Computed values

Crystal & Symmetry & System & experiment & Functional & Result \\
\hline
monoclinic Ba$_3$CaMgSi$_2$N$_6$ & #9 & gap: HSE06, wavelength: 589, thickness: 500 & - & r2SCAN with independent particles and HSE06's gap, at 589 nm & sub-direct-gap refractive index n(589 nm) 2.35; optical birefringence at λ = 589 nm (provided ħω is below the direct bandgap) 0.033 \\
elpasolite caesium silver indium chloride & - & - & - & HSEsol & theoretical bandgap energy 2.33 eV \\
trigonal CdGe$_5$Te$_6$ & #156 & - & - & r2SCAN+D4 & density 6.10 g cm⁻³; formation energy with respect to competing phases 65 meV atom⁻¹ \\
orthorhombic titanium(IV) oxysulfate (TiO(SO$_4$)) & #62 & - & - & r2SCAN & magnetic moment 0.00 μB/atom \\
zinc blende beryllium polonide & - & - & - & HSE06 with spin-orbit coupling & offset of the lowest direct bandgap above the fundamental bandgap (HSE06 hybrid functional with spin–orbit interaction) 0.33 eV; HSE06 band gap reduction due to spin-orbit coupling 0.85 eV \\
orthorhombic Mg$_2$ZnBeTe$_4$ & #31 & - & - & r2SCAN & E$_{form}$ -0.75 eV atom⁻¹ \\
monoclinic TaSbO$_5$ & #13 & - & - & HSE06 & E$_{form}$ -2.08 eV atom⁻¹ \\
trigonal K$_2$Ba$_3$F$_8$ & #164 & - & - & HSE06 & theoretical bandgap energy 7.63 eV \\
triclinic CrZr$_{31}$O$_{15}$N$_{33}$ & #1 & - & - & r2SCAN & density 5.74 g cm⁻³ \\
K2TiO3 & Cmce & - & K2TiO3 (Cmcm): formation enthalpy = -1610 kJ/mol & r2SCAN & E$_{form}$ -2.65 eV atom⁻¹ \\
zinc aluminate spinel & - & - & volume = 9.44 Å³/atom (diffraction) & HSEsol & atomic volume 9.2 A^3/atom \\
RbNaNi2Rh2AlSi3 & P4mm & - & - & r2SCAN+rVV10 & atomic volume 18.2 A^3/atom \\